When WO3 (P21/c) is measured, the band gap is 2.7 eV. According to r2SCAN, beta-tungsten(VI) oxide (space group Pbcn) has a r2SCAN gap without the coupling of 2.01 eV.
According to r2SCAN, the potassium zinc tin fluoride K$_3$Zn$_2$SnF$_9$ (space group P$\bar{3}$m1) has a r2SCAN gap without the coupling of 3.57 eV.
According to r2SCAN, Li2PbGeO4 (space group Pmn21) has a r2SCAN gap without the coupling of 3.71 eV.
At the r2SCAN level, the calcium mercury fluoride Ca$_3$HgF$_8$ (space group Pm$\bar{3}$m) shows a r2SCAN gap without the coupling of 3.92 eV.
According to r2SCAN, (N2H5)(BF4) (space group C2/c) has a r2SCAN gap without the coupling of 7.07 eV.
At the r2SCAN level, Y$_2$CSe (space group R3m) shows a r2SCAN gap without the coupling of 0.65 eV.
According to r2SCAN, Ba$_2$SiSe$_2$S$_2$ (space group P2$_1$/m) has a r2SCAN gap without the coupling of 3.20 eV.
At the r2SCAN level, inverse spinel Zn2SnO4 (space group Imma) shows a r2SCAN gap without the coupling of 1.58 eV.
At the r2SCAN level, Li$_4$CaB$_{10}$O$_{16}$(OH)$_4$ (space group Pnc2) shows a r2SCAN gap without the coupling of 5.62 eV.
At the r2SCAN level, Pb2ZrTiO6 (space group I4mm) shows a r2SCAN gap without the coupling of 2.61 eV.
At the r2SCAN level, SrIn$_2$As$_2$O$_7$ (space group R32) shows a r2SCAN gap without the coupling of 3.38 eV.
According to r2SCAN, the potassium silver sulfide KAg$_3$S$_2$ (space group Fd$\bar{3}$m) has a r2SCAN gap without the coupling of 1.77 eV.
At the r2SCAN level, MgCdS2 (space group Cm) shows a r2SCAN gap without the coupling of 2.60 eV.
According to r2SCAN, K$_6$BrCl$_5$ (space group C2/m) has a r2SCAN gap without the coupling of 5.67 eV.
At the r2SCAN level, the bismuth rhodium chloride BiRhCl$_6$ (space group C2) shows a r2SCAN gap without the coupling of 1.63 eV.
At the r2SCAN level, TlScSb2O8 (space group Cmmm) shows a r2SCAN gap without the coupling of 1.70 eV.
At the r2SCAN level, Zn$_2$SiTe$_4$ (space group P$\bar{4}$2m) shows a r2SCAN gap without the coupling of 0.11 eV.
According to r2SCAN, RhAsTe (space group P2$_1$3) has a r2SCAN gap without the coupling of 0.71 eV.
According to r2SCAN, the cadmium beryllium telluride Cd$_3$BeTe$_4$ (space group I$\bar{4}$2m) has a r2SCAN gap without the coupling of 1.72 eV.
At the r2SCAN level, the magnesium phosphide MgP$_2$ (space group Pna2$_1$) shows a r2SCAN gap without the coupling of 1.55 eV.
According to r2SCAN, the sodium titanium oxide Na$_8$Ti$_5$O$_{14}$ (space group P$\bar{1}$) has a r2SCAN gap without the coupling of 4.09 eV.
At the r2SCAN level, the cesium beryllium actinium fluoride CsBe$_2$AcF$_8$ (space group R$\bar{3}$) shows a r2SCAN gap without the coupling of 7.31 eV.
Measurements on Nb3O7F (Cmmm) find a band gap of 3.39 eV (powder, UV-Vis diffuse reflectance). At the r2SCAN level, Nb3O7F (space group Cm) shows a r2SCAN gap without the coupling of 2.86 eV.
According to r2SCAN, the rubidium yttrium niobium oxide Rb$_3$YNb$_2$O$_8$ (space group P$\bar{3}$m1) has a r2SCAN gap without the coupling of 4.88 eV.
At the r2SCAN level, the potassium magnesium tungsten oxide K$_4$MgW$_3$O$_{12}$ (space group P$\bar{1}$) shows a r2SCAN gap without the coupling of 5.39 eV.
According to r2SCAN, the thallium platinum oxide TlPt$_3$O$_4$ (space group Fm$\bar{3}$m) has a r2SCAN gap without the coupling of 1.70 eV.
According to r2SCAN, BaCdCl4 (space group P4/nbm) has a r2SCAN gap without the coupling of 4.65 eV.
According to r2SCAN, Tl2ZnSnF6 (space group R-3) has a r2SCAN gap without the coupling of 2.87 eV.
According to r2SCAN, Sr$_2$H$_2$S (space group P$\bar{3}$m1) has a r2SCAN gap without the coupling of 2.27 eV.
At the r2SCAN level, InNbO$_4$ (indium niobate) (space group C2/m) shows a r2SCAN gap without the coupling of 3.99 eV.
According to r2SCAN, the rubidium lanthanum actinium sulfide Rb$_3$LaAc$_2$S$_6$ (space group C2/m) has a r2SCAN gap without the coupling of 3.12 eV.
According to r2SCAN, BaWTeO$_5$F$_2$ (space group P2$_1$/c) has a r2SCAN gap without the coupling of 3.68 eV.